Simulation summary

r2SCAN run on Cu2FeS3(13-1) slab [Cc] finished: surface energy = 0.55 J/m2
PBEsol run on Zr3Os2Cd2 [I4/mmm] finished: net moment = 0.00 μB/atom
r2SCAN run on MgWN2 [P31], H interstitial defect (H_i) (remark: may include the filling of a band) finished: binding energy of one added H atom = -2.09 eV
r2SCAN run on Ba3GaN3 [P63/m] finished: volume = 22.9 Å³/atom
AMSET in r²SCAN run on CsPrS2 [P63/mmc], temperature: 300, carriers: electrons, doping: 19 finished: mobility of electrons at 300 K by AMSET = 22 cm²/(V s), Seebeck coefficient with 10¹⁹ electrons per cm³ at 300 K by AMSET = -300 μV/K, peak power factor with electrons at 300 K by AMSET = 19.5 μW/(cm K²)
r2SCAN run on Ca3HfSi2O9 [P21/c] finished: density = 4.26 g/cm³, energy above competing phases = -9 meV/atom, cohesive energy = 6.58 eV/atom
r2SCAN run on MnN [I4/mmm] finished: largest atomic moment = 3.36 μB, magnetisation = 0.00 T, size of the spin polarisation at Fermi level = 0.00 %, lead of parallel spins over the best other order = -217 meV per magnetic atom; vs measured: MnN (theta-MnN, tetragonally distorted NaCl type, I4/mmm): ordered moment 3.3 μB (for Mn, 300 K, neutron powder diffraction)
the study of a defect (r²SCAN+rVV10, against HSE06's band edges) run on Ag2MgGeTe4 [I-42m], H interstitial defect (H_i) finished: defect's formation energy in mid-gap, under the growth that favours it = 1.61 eV
r2SCAN run on Ir2(SeO3)3 [P63/m] finished: shear modulus = 31 GPa, Young's modulus = 80 GPa
r2SCAN run on Ni3Pt2(01-1) slab [P-1] finished: surface energy = 1.76 J/m2
r2SCAN run on LiBS2 [I-42d] finished: energy of formation = -0.92 eV/atom
r²SCAN+rVV10 run on Na3BiO4(10-1) slab [P2/c], atoms: as cut finished: semilocal ionisation energy = 5.66 eV, semilocal electron affinity = 4.00 eV